{"compound": "Br3H3Hf3S2Te", "space_group": "Cm", "method": "optB88-vdW", "mean atomic volume [Å³/atom]": 19.4}
{"compound": "Al2Te5", "space_group": "I4/m", "method": "LDA", "largest normal-mode wavenumber at the simulation cell's Brillouin-zone center [cm⁻¹]": 340.2}
{"compound": "TaMo2N", "space_group": "Cmmm", "method": "r2SCAN+rVV10", "mean atomic volume [Å³/atom]": 13.8}
{"compound": "W2TiMoSe8", "space_group": "Pmm2", "system": "+1.5% shear strain between [010] and [100]", "method": "LDA", "electronic DOS in a window of about ±0.4 eV centered on the Fermi energy [states/eV per atom]": 0.355}
{"compound": "CdPb3Te4", "space_group": "Pmmm", "method": "PBEsol", "θ_D^el [K]": 177.5}
{"compound": "Al5As6In", "space_group": "P-31m", "system": "-3% strain applied along the [1-100] axis", "method": "PET-OMat-S (machine-learned potential)", "min. optical phonon freq. at Γ (imag. as negative) [cm⁻¹]": 56.76}
{"compound": "F4InLu", "space_group": "C2/c", "method": "r2SCAN", "ε_s": 17.5}
{"compound": "F2O6P2Se", "space_group": "P-3", "method": "HSE06+D3", "remark": "doubtful: two programs disagree under rVV10", "c [Å]": 6.835}
{"compound": "Cs2Se3Ti", "space_group": "Cmcm", "system": "-1% (010) biaxial strain", "method": "HSE06", "calculated minimum direct energy gap [eV]": 1.754, "total energy per atom referenced to zero strain [meV/atom]": 0.940, "average of the two in-plane principal stresses (tension taken as positive) [GPa]": -0.429}
{"compound": "MgZnSi2SbP3", "space_group": "P1", "method": "HSE06", "ΔH_mix relative to MgZnSi2P4 (I-4) and MgZnSi2Sb4 (I-4) [meV/atom]": 37.63, "directionally averaged hole effective mass (harmonic mean) [m_0]": 0.282}
{"compound": "CuRh2RuTa8", "space_group": "I4/mmm", "system": "cell parameters taken from Zr8CuRuRh2", "method": "PBEsol", "min. optical phonon freq. at Γ (imag. as negative) [cm⁻¹]": -132.7}
{"compound": "MnCoPtAu", "space_group": "Pmmm", "method": "HSEsol", "remark": "not the ground state; doubtful: the run may have ended in a false, metastable or unconverged electronic or spin state", "spin polarization near the Fermi level [%]": -24.59}
{"compound": "AlCuGa2La", "space_group": "I-4m2", "method": "PBEsol", "remark": "without LO-TO splitting", "highest Γ-point phonon frequency [cm⁻¹]": 295}
{"compound": "Cu6PdRh", "space_group": "P4/mmm", "method": "r2SCAN", "basal-plane ρ_e-ph at room temperature [μΩ cm]": 7.469, "phonon-induced electrical resistivity in the c direction at room temperature [μΩ cm]": 6.853, "electron-phonon coupling strength λ": 0.233, "electronic MFP λ_e (T = 300 K) [nm]": 15.15}
{"compound": "Sr5CaO6", "space_group": "C2/m", "method": "r2SCAN+D3(BJ)-ATM", "min. optical phonon freq. at Γ (imag. as negative) [cm⁻¹]": 114.9, "average ε_∞": 3.528, "zero-frequency electronic refractive index (directional average)": 1.878}
{"compound": "A15 Nb3Rh", "observed": "volume = 16.73 Å³/atom (diffraction)", "method": "LDA", "mean atomic volume [Å³/atom]": 16.3}
{"compound": "GeNaSb", "space_group": "P6_3mc", "system": "+2% (0001) biaxial strain", "method": "vdW-DF-cx", "mean atomic volume [Å³/atom]": 28.7}
{"compound": "Co3Ta", "space_group": "I4/mmm", "method": "r2SCAN", "min. optical phonon freq. at Γ (imag. as negative) [cm⁻¹]": 176.1}
{"compound": "Ag2Au2SSe", "space_group": "Pm", "method": "PET-OMat-S+D3(BJ) (machine-learned potential)", "remark": "doubtful: it relaxed to a cell whose proportions differ from the given one's by over 8%", "mean atomic volume [Å³/atom]": 22.6}
{"compound": "Au2Cu3", "space_group": "I4/mmm", "system": "P = 6 GPa", "method": "HSE06", "calculated bandgap energy [eV]": 0.00}
{"compound": "VMoP2", "space_group": "Pmm2", "system": "3 + 3 superlattice", "method": "PBEsol", "mean atomic volume [Å³/atom]": 13.5}
{"compound": "CdY2ScC", "space_group": "P4/mmm", "method": "r2SCAN", "electronic DOS in a window of about ±0.2 eV centered on the Fermi energy [states/eV per atom]": 0.722}
{"compound": "PdTi2W", "space_group": "Immm", "method": "HSE06", "calculated bandgap energy [eV]": 0.00}
{"compound": "Cd5Hg3S5Se3", "space_group": "P3m1", "method": "PBEsol", "elastic stiffness constant C44 [GPa]": 13.66, "Poisson's ratio (Voigt–Reuss–Hill average)": 0.373, "speed of sound (longitudinal, polycrystalline) [km s⁻¹]": 3.550, "transverse acoustic velocity v_T in polycrystalline form [km s⁻¹]": 1.599, "θ_D^el [K]": 180.8}